Simulation summary

## CuIrS₄Sn (space group Imma)
SOGGA results
reciprocal of the direction-averaged inverse hole effective mass: 0.608 m_0

## GaPTe₂ (space group R3̄m)
PET-OMat-S (machine-learned potential) results
remark: without LO-TO splitting
highest optical phonon frequency at Γ: 200 cm^-1

## Fe₂Ga₃ (space group P3̄m1)
WC results
average DOS within approximately ±0.2 eV of the Fermi level: 0.595 states/eV per atom
DOS spin polarization near E_F: -48.91 %
highest spin magnetic moment among all atomic sites: 1.951 Bohr magnetons

## CdPb₂S₃ (space group Immm)
r2SCAN results
heat of formation: -0.69 eV per atom

## Ti4Al3 (space group P6/mmm), +3% shear strain between [1-100] and [0001]
PBEsol+DMFT results
maximum dynamically screened moment of a d shell in the paramagnetic state: 0.154 Bohr magnetons
largest equal-time local magnetic moment of any d shell: 1.656 Bohr magnetons
ratio of the quasiparticle effective mass to the band mass: 1.192

## B₂Ba₂CaSe₄Te₂ (space group P1̄)
SevenNet-0+D3(BJ) (machine-learned potential) results
V/N: 28.7 Å3/atom

## CaCdO₂ (space group P4/mmm)
RPA@r2SCAN results
enthalpy of mixing ΔH_mix from the Fm3̄m end members CaO and CdO: -20.08 meV atom⁻¹

## Sr2SnI6 (space group C2/m)
LDA results
lowest zone-centre optic mode frequency (negative when imaginary): 13.14 cm^-1

## Al₂InP₃ (space group I4̄m2)
PBEsol results
V/N: 22.0 Å3/atom

## As₂Ga₄NSb (space group I4̄2m), external pressure of 0.5 GPa
PBEsol results
lowest zone-centre optic mode frequency (negative when imaginary): 74.23 cm^-1

## Zn5S2Se3 (space group Imm2)
SOGGA results
theoretical band gap: 1.51 eV
measured: ZnS0.4Se0.6 (alloy, F-43m): band gap = 2.83 eV (film, optical transmittance)

## beta-MoNi₄
HSE06 results
average DOS within approximately ±0.2 eV of the Fermi level: 0.619 states/eV per atom

## RuTi₂Zr (space group P4/mmm)
r2SCAN results
a-axis lattice constant: 3.103 Å
unit cell dimension c: 7.105 Å
ρ_calc: 6.990 g cm⁻³
mean nearest-neighbour (NN) spacing: 2.743 Å

## Au₄ScSn (space group P6/mmm)
HSE06 results
remark: doubtful: the k-mesh, or the interpolation on it, may be too coarse
average DOS within approximately ±0.2 eV of the Fermi level: 0.347 states/eV per atom

## ordered Mg₀.₅Zn₀.₅Zr₃O (space group Fm3̄m)
MACE-MPA-0 (machine-learned potential) results
G_Hill: 55.34 GPa
E_Hill: 144.1 GPa
highest Gamma-point phonon wavenumber of the calculated cell: 468.8 cm^-1
Poisson's ratio from the Hill-averaged bulk and shear moduli: 0.302
speed of sound (longitudinal, polycrystalline): 5.603 km s⁻¹
transverse elastic wave velocity in the polycrystal: 2.983 km s⁻¹

## O₄Sn₂Ti (space group P4₂/mbc)
vdW-DF2 results
remark: doubtful: it includes the strain energy of another functional's geometry
heat of formation: -2.31 eV per atom

## Al₄CuRu₃ (space group Pmmm)
PBEsol results
lowest zone-centre optic mode frequency (negative when imaginary): 121.3 cm^-1
e-ph coupling constant: 0.134
mean free path of electrons at 300 K: 26.41 nm

## SrMg5 (space group P6/mmm)
rev-vdW-DF2 results
heat of formation: -0.04 eV per atom

## Mn2CoZn (space group P4mm), +0.75% biaxial strain in the (100) plane
rev-vdW-DF2 results
magnetization M: 1.64 μB per atom

## CoNiSc₂Zn₂Zr₂ (space group I4mm), external pressure of 4 GPa
r2SCAN+SOC results
remark: doubtful: the average over energy may be far from the value at the Fermi level itself, and can even change the other way
average DOS within approximately ±0.2 eV of the Fermi level: 0.755 states/eV per atom

## Be₃HgSe₄ (space group P4̄3m)
r2SCAN-L results
theoretical lowest direct band-gap energy E_dir: 1.913 eV

## Cs5AuI4 (space group I4/mmm)
HSE06 results
theoretical band gap: 3.39 eV

## ScNb4Cu (space group P4/mmm), on the lattice of ScZr4Cu
rVV10 results
average DOS within approximately ±0.2 eV of the Fermi level: 1.762 states/eV per atom

## ordered AlP₀.₂₅As₀.₅Sb₀.₂₅ (space group P4̄m2)
LDA results
elastic modulus C33: 106.0 GPa
elastic modulus C44: 49.41 GPa
Poisson's ratio from the Hill-averaged bulk and shear moduli: 0.275
empirical Vickers hardness estimate: 5.863 GPa
speed of sound (longitudinal, polycrystalline): 5.833 km s⁻¹
transverse elastic wave velocity in the polycrystal: 3.248 km s⁻¹

## Ni₃WZn₂ (space group P4/mmm)
LDA results
theoretical band gap: 0.00 eV

## B8 MgTe, (112̄0) in-plane biaxial strain of -1.5%
AM05 results
strain energy: 3.329 meV atom⁻¹
half-trace of the in-plane stress tensor (compression negative): -1.369 GPa

## AsIn₆P₂Sb₃ (space group P3m1)
SevenNet-l3i5 (machine-learned potential) results
remark: without LO-TO splitting
highest optical phonon frequency at Γ: 307 cm^-1

## Sr2Cu2InSi (space group P4mm)
r2SCAN results
average DOS within approximately ±0.2 eV of the Fermi level: 0.465 states/eV per atom
intraband plasma frequency ω_p (isotropic average): 4.001 eV
bare in-plane plasma frequency ω_p,ab: 4.710 eV
Drude plasma frequency for light polarized along c: 1.909 eV
(ρλ)_avg over directions: 18.67 10⁻¹⁶ Ω m²
product of resistivity and electron mean free path in the ab plane: 13.41 10⁻¹⁶ Ω m²

## AlIn₂Ir₃ (space group P4/mmm), (001) in-plane biaxial strain of +1.2%
r2SCAN results
(001) out-of-plane strain: -1.383 %

## CsI₃Na₂ (space group P3̄m1)
PET-OMAD-S (machine-learned potential) results
G_Hill: 6.13 GPa
E_Hill: 15.90 GPa
elastic modulus C11: 18.94 GPa
elastic modulus C12: 7.92 GPa
elastic modulus C13: 10.82 GPa
elastic modulus C33: 21.75 GPa

## B₂GaO₆Sr (space group R3̄)
SevenNet-0 (machine-learned potential) results
heat of formation: -2.32 eV per atom

## C₃Hf₂Zr (space group I4/mmm)
vdW-DF-cx results
theoretical band gap: 0.00 eV